In the lab, Mg2La (Fd-3m) shows a volume of 28.27 Å³/atom (diffraction). PET-OMAD-S (machine-learned potential) predicts that Mg₂La [Fd3̄m] has a volume of 27.3 Å3/atom.
Experiment gives Li (P63/mmc) a volume of 21.34 Å³/atom (78 K, diffraction). PBE predicts that hcp Li [P63/mmc] has a volume of 19.8 Å3/atom.
When GaAs (F-43m) at ambient pressure is measured, the volume is 22.59 Å³/atom (diffraction). r2SCAN predicts that GaAs (pressurized to 4 GPa) has a volume of 21.8 Å3/atom.
In experiments on Li2O (Fm-3m) at ambient pressure, the volume is 8.18 Å³/atom (diffraction). RPBE gives α-Li₂O (pressurized to 4 GPa) a volume of 8.3 Å3/atom.
As measured, unstrained KTaO3 (Pm-3m) has a volume of 12.69 Å³/atom (298 K, diffraction). rev-vdW-DF2 gives KTaO3 [Pm-3m] (-0.75% biaxial strain in the (001) plane) a volume of 12.5 Å3/atom.
PBE gives YCu [R3̄m] a volume of 21.1 Å3/atom.
Experiment gives LiBeAs (P4/nmm) a volume of 14.57 Å³/atom (diffraction). PET-OMAD-S (machine-learned potential) predicts that LiBeAs [P4/nmm] has a volume of 14.1 Å3/atom.
PET-OMAD-S (machine-learned potential) gives HfTi₃H₈ [I4/mmm] (remark: doubtful: it relaxed to a cell whose proportions differ from the given one's by over 8%) a volume of 7.4 Å3/atom.
Experimentally, La (Fm-3m) at ambient pressure has a volume of 37.03 Å³/atom (diffraction). PBEsol predicts that hexagonal close-packed La (pressurized to 4 GPa) has a volume of 30.1 Å3/atom.
PBEsol gives Y4SbP3 [Pm-3m] a volume of 23.7 Å3/atom.
Experiment gives LaPb3 (Pm-3m) a volume of 30.16 Å³/atom (diffraction). PBE gives LaPb₃ [Pm3̄m] a volume of 30.7 Å3/atom.
Experiment gives Cr (Im-3m) a volume of 11.99 Å³/atom (diffraction). MEAM (force field) predicts that bcc Cr has a volume of 12.0 Å3/atom.
r2SCAN gives LaRuC [P4/nmm] a volume of 19.7 Å3/atom.
PET-OMAD-S (machine-learned potential) gives CdPt [P6̄m2] a volume of 16.8 Å3/atom.
PET-OMAD-S (machine-learned potential) predicts that ScAu2Al [Fm-3m] has a volume of 17.2 Å3/atom.
MACE-MPA-0 (machine-learned potential) gives Sc₂GaN₃ [Immm] a volume of 10.9 Å3/atom.
As measured, HgS (F-43m) has a volume of 25.05 Å³/atom (diffraction). PET-OMAD-S (machine-learned potential) gives beta-HgS [F-43m] a volume of 25.3 Å3/atom.
PET-OMat-S+D3(BJ) (machine-learned potential) gives half-Heusler ScNiSb [F4̄3m] a volume of 18.2 Å3/atom.
PBEsol predicts that InGaPAs [P3m1] has a volume of 24.0 Å3/atom.
CHGNet 0.3.0 (machine-learned potential) gives ScAlN₂ [P4/nmm] a volume of 10.2 Å3/atom.
PBEsol predicts that TiMoC [I4₁md] has a volume of 12.6 Å3/atom.
When unstrained Li3Sb (Fm-3m) is measured, the volume is 17.75 Å³/atom (diffraction). PET-OMat-S+D3(BJ) (machine-learned potential) predicts that beta-Li₃Sb (ε_[110] = +1.6%, uniaxial) has a volume of 16.2 Å3/atom.
MACE-MPA-0 (machine-learned potential) gives RuMo [R3̄m] a volume of 14.9 Å3/atom.
PET-OMAD-S (machine-learned potential) gives BaSr₂Al₃Ge₃H₃ [R3] a volume of 19.4 Å3/atom.